When the point defect In_Zn in ZnMg3O4 (space group Pm-3m) (1 out of 4) is calculated with LDA (remark: doubtful: it includes the strain energy of another functional's geometry), the substitution energy E_sub is 2.24 eV. We ran Stillinger-Weber (force field) on the (110) zinc(II) selenide surface (slab thickness = 6.1 Å) and found that its specific surface energy is 0.95 J m-2. Experimentally, it has a surface energy of 0.6 J/m² ((110) face, fracture energy, fracture experiments). When a sheet of NbWS4 (space group Pm) (2 layers) is calculated with r2SCAN, the density of states N(E) averaged over approximately E_F ± 0.2 eV is 0.441 states/eV per atom. When magnesium metatitanate (space group C2/m) is calculated with WC, the V/N is 10.5 Å^3/atom. When MgTiO3 (R-3) is measured, the volume is 10.25 Å³/atom (diffraction). We ran PET-MAD-S 1.6 (machine-learned potential) on the point defect In_Cd in CdMg2PAs (space group P3m1) (1 out of 6) and found that its substitution energy E_sub is 0.23 eV. When the (10-10) vanadium aluminum carbide MAX phase surface (space group P63/mmc) (slab thickness = 10.1 Å) is calculated with PBE, the density of states N(E) averaged over approximately E_F ± 0.2 eV is 0.802 states/eV per atom. We ran PBEsol on the point defect Al_Ni in NiRuMo6 (space group Pm-3) (1 out of 4) and found that its density of states N(E) averaged over approximately E_F ± 0.4 eV is 1.062 states/eV per atom. When Hf2TiSi3C6 (space group P31m) is calculated with PBE, the V/N is 12.7 Å^3/atom. We ran LDA on the point defect Al_Ni in NiPtCoFe (space group Pmmm) (x_Al = 25%) and found that its density of states N(E) averaged over approximately E_F ± 0.4 eV is 0.992 states/eV per atom, its electron spin polarization in an energy window around E_F is -40.26 %, its total magnetic moment per cell is 19.91 μ_B and its largest single-site spin moment (m_max) is 2.723 μ_B. When the (11-20) surface of Sn2GePb (space group P3m1) (9.0 Å film) is calculated with PBEsol, the specific surface energy is 0.35 J m-2. When the (010) surface of Nb2Se3 (space group P21/m) (6.9 Å film) is calculated with PET-OMAD-S (machine-learned potential), the specific surface energy is 0.91 J m-2. When the (110) surface of chalcopyrite CuInSe2 (space group I-42d) (8.2 Å film) is calculated with r2SCAN, the specific surface energy is 0.42 J m-2.